Calculated properties

## KMo<sub>2</sub>O<sub>2</sub>Cl<sub>7</sub> (space group C2/c, No. 15)
r2SCAN+U+rVV10 and HSE06 results
electronic permittivity: 3.02
ionic permittivity: 1.52
refractive index: 1.74
birefringence: 0.161
reflectance below the gap: 0.073
electronic polarisability: 28.7 Å³ per formula unit

## Ba<sub>2</sub>ScGaS<sub>5</sub> (space group Cmc2<sub>1</sub>, No. 36)
r2SCAN and r2SCAN+rVV10 results
electronic permittivity: 5.36
ionic permittivity: 7.35
refractive index: 2.32
birefringence: 0.121
reflectance below the gap: 0.157
electronic polarisability: 31.6 Å³ per formula unit

## AgPdF6 (space group P-1)
HSE06 hybrid DFT results
electronic permittivity: 3.60
refractive index: 1.90
birefringence: 0.148
reflectance below the gap: 0.096
electronic polarisability: 11.8 Å³ per formula unit

## pseudocubic Si3P4 (space group P-43m)
r2SCAN meta-GGA results
electronic permittivity: 11.5
ionic permittivity: 1.57
refractive index: 3.40
birefringence: 0.000
reflectance below the gap: 0.297
electronic polarisability: 24.4 Å³ per formula unit

## Cs<sub>3</sub>Mo<sub>2</sub>I<sub>9</sub> (space group P6<sub>3</sub>/mmc, No. 194)
HSE06 hybrid DFT results
electronic permittivity: 4.06
refractive index: 2.01
birefringence: 0.062
reflectance below the gap: 0.113
electronic polarisability: 70.1 Å³ per formula unit

## C<sub>4</sub>H<sub>4</sub>CuN<sub>3</sub>O<sub>3</sub> (space group Pnma, No. 62)
r2SCAN and r2SCAN+rVV10 results
electronic permittivity: 4.17
ionic permittivity: 1.78
refractive index: 2.04
birefringence: 0.864
reflectance below the gap: 0.117
electronic polarisability: 18.4 Å³ per formula unit

## hexagonal praseodymium hydroxide
r2SCAN meta-GGA results
electronic permittivity: 3.15
refractive index: 1.77
birefringence: 0.060
reflectance below the gap: 0.078
electronic polarisability: 6.86 Å³ per formula unit
highest polar longitudinal frequency: 3805 cm-1

## MgBeTe<sub>2</sub> (space group I-42d, No. 122)
HSE06 hybrid DFT results
electronic permittivity: 5.94
refractive index: 2.44
birefringence: 0.016
reflectance below the gap: 0.175
electronic polarisability: 16.3 Å³ per formula unit

## beta-stannous fluoride
r2SCAN meta-GGA results
electronic permittivity: 3.24
ionic permittivity: 10.3
refractive index: 1.80
birefringence: 0.022
reflectance below the gap: 0.082
electronic polarisability: 5.59 Å³ per formula unit

## Tl<sub>2</sub>Au<sub>2</sub>P<sub>2</sub>Se<sub>6</sub> (space group C2/m, No. 12)
HSE06 hybrid DFT results
electronic permittivity: 7.82
refractive index: 2.80
birefringence: 0.095
reflectance below the gap: 0.224
electronic polarisability: 51.8 Å³ per formula unit

## LiHoO<sub>2</sub> (space group P2<sub>1</sub>/c, No. 14)
r2SCAN meta-GGA results
electronic permittivity: 3.48
ionic permittivity: 8.93
refractive index: 1.87
birefringence: 0.031
reflectance below the gap: 0.091
electronic polarisability: 5.48 Å³ per formula unit

## Ba3GeO (space group Pnma)
r2SCAN and r2SCAN+rVV10 results
electronic permittivity: 14.1
ionic permittivity: 20.0
refractive index: 3.75
birefringence: 0.034
reflectance below the gap: 0.336
electronic polarisability: 29.6 Å³ per formula unit

## Mg<sub>4</sub>GeSi (space group P4/mmm, No. 123)
r2SCAN meta-GGA results
electronic permittivity: 12.9
ionic permittivity: 6.75
refractive index: 3.59
birefringence: 0.000
reflectance below the gap: 0.319
electronic polarisability: 24.4 Å³ per formula unit

## KMgP (space group P4/nmm, No. 129)
HSE06 hybrid DFT results
electronic permittivity: 5.35
refractive index: 2.31
birefringence: 0.230
reflectance below the gap: 0.157
electronic polarisability: 10.6 Å³ per formula unit

## MgTiWO<sub>6</sub> (space group P-31c, No. 163)
r2SCAN meta-GGA results
remark: has imaginary modes
electronic permittivity: 4.98
refractive index: 2.23
birefringence: 0.502
reflectance below the gap: 0.145
electronic polarisability: 13.5 Å³ per formula unit
highest polar longitudinal frequency: 778 cm-1

## SrCa<sub>5</sub>O<sub>6</sub> (space group C2/m, No. 12)
r2SCAN meta-GGA results
electronic permittivity: 3.53
ionic permittivity: 11.9
refractive index: 1.88
birefringence: 0.001
reflectance below the gap: 0.093
electronic polarisability: 18.8 Å³ per formula unit

## Mg<sub>2</sub>ZnWN<sub>4</sub> (space group I-42m, No. 121)
r2SCAN meta-GGA results
electronic permittivity: 5.21
ionic permittivity: 5.05
refractive index: 2.28
birefringence: 0.196
reflectance below the gap: 0.153
electronic polarisability: 14.1 Å³ per formula unit

## BaCaAs<sub>2</sub>O<sub>7</sub> (space group P-1, No. 2)
HSE06 hybrid DFT results
electronic permittivity: 2.89
refractive index: 1.70
birefringence: 0.030
reflectance below the gap: 0.067
electronic polarisability: 15.2 Å³ per formula unit

## Sr<sub>2</sub>CuO<sub>2</sub>F<sub>2</sub> (space group I4/mmm, No. 139)
HSE06 hybrid DFT results
electronic permittivity: 3.51
refractive index: 1.87
birefringence: 0.336
reflectance below the gap: 0.092
electronic polarisability: 10.9 Å³ per formula unit

## Ag<sub>4</sub>AlF<sub>7</sub> (space group C2/m, No. 12)
HSE06 hybrid DFT results
electronic permittivity: 2.71
refractive index: 1.65
birefringence: 0.048
reflectance below the gap: 0.060
electronic polarisability: 14.5 Å³ per formula unit

## CrVAsO<sub>6</sub> (space group P4<sub>2</sub>nm, No. 102)
HSE06 hybrid DFT results
electronic permittivity: 5.60
refractive index: 2.37
birefringence: 0.153
reflectance below the gap: 0.165
electronic polarisability: 12.4 Å³ per formula unit

## portlandite (slaked lime)
HSE06 hybrid DFT results
electronic permittivity: 2.49
refractive index: 1.58
birefringence: 0.041
reflectance below the gap: 0.050
electronic polarisability: 4.15 Å³ per formula unit
experiment: refractive index = 1.574 (at 589 nm), size of the birefringence = 0.029 (portlandite, optically negative)

## MgNbVO<sub>6</sub> (space group P4<sub>2</sub>nm, No. 102)
HSE06 hybrid DFT results
electronic permittivity: 6.20
refractive index: 2.49
birefringence: 0.041
reflectance below the gap: 0.182
electronic polarisability: 14.5 Å³ per formula unit

## β-copper iodide (space group P-3m1, No. 164)
r2SCAN and r2SCAN+rVV10 results
electronic permittivity: 5.35
ionic permittivity: 2.10
refractive index: 2.31
birefringence: 0.109
reflectance below the gap: 0.157
electronic polarisability: 7.40 Å³ per formula unit
experiment: CuI (F-43m): refractive index = 2.346 (at 589 nm, 298 K); CuI (zincblende, F-43m): electronic permittivity = 5.5

## silver indium telluride (space group Pna2<sub>1</sub>, No. 33)
r2SCAN and r2SCAN+rVV10 results
electronic permittivity: 9.12
ionic permittivity: 2.20
refractive index: 3.02
birefringence: 0.025
reflectance below the gap: 0.252
electronic polarisability: 23.3 Å³ per formula unit
experiment: AgInTe2 (I-42d): electronic permittivity = 6.48 (300 K, E perpendicular to [111]); AgInTe2 (chalcopyrite, I-42d): refractive index = 3.4

## Co<sub>2</sub>(SeO<sub>3</sub>)F<sub>2</sub> (space group Pnma, No. 62)
HSE06 hybrid DFT results
electronic permittivity: 3.17
refractive index: 1.78
birefringence: 0.128
reflectance below the gap: 0.079
electronic polarisability: 9.77 Å³ per formula unit

## SrErCuS<sub>3</sub> (space group Cmcm, No. 63)
HSE06 hybrid DFT results
electronic permittivity: 5.63
refractive index: 2.37
birefringence: 0.147
reflectance below the gap: 0.166
electronic polarisability: 18.6 Å³ per formula unit

## MgMoO4 (space group Cmcm)
HSE06 hybrid DFT results
electronic permittivity: 3.13
refractive index: 1.77
birefringence: 0.030
reflectance below the gap: 0.077
electronic polarisability: 7.79 Å³ per formula unit
experiment: MgMoO4 (C2/m): refractive index = 1.82 (powder, at 589 nm, least principal value, grain immersion in white light)

## Ga(SO<sub>4</sub>)F (space group P-1, No. 2)
HSE06 hybrid DFT results
electronic permittivity: 2.55
refractive index: 1.60
birefringence: 0.052
reflectance below the gap: 0.053
electronic polarisability: 6.53 Å³ per formula unit

## α-lanthanum metaborate
HSE06 hybrid DFT results
electronic permittivity: 3.03
refractive index: 1.74
birefringence: 0.101
reflectance below the gap: 0.073
electronic polarisability: 10.2 Å³ per formula unit
experiment: refractive index = 1.769 (monoclinic, single crystal, at 589 nm, middle principal value)

## barium metatantalate (space group P-31m, No. 162)
r2SCAN meta-GGA results
electronic permittivity: 3.70
ionic permittivity: 11.7
refractive index: 1.92
birefringence: 0.240
reflectance below the gap: 0.100
electronic polarisability: 15.9 Å³ per formula unit

## U2SiO8·2H2O (space group Fddd)
HSE06 hybrid DFT results
electronic permittivity: 2.83
refractive index: 1.68
birefringence: 0.063
reflectance below the gap: 0.065
electronic polarisability: 19.6 Å³ per formula unit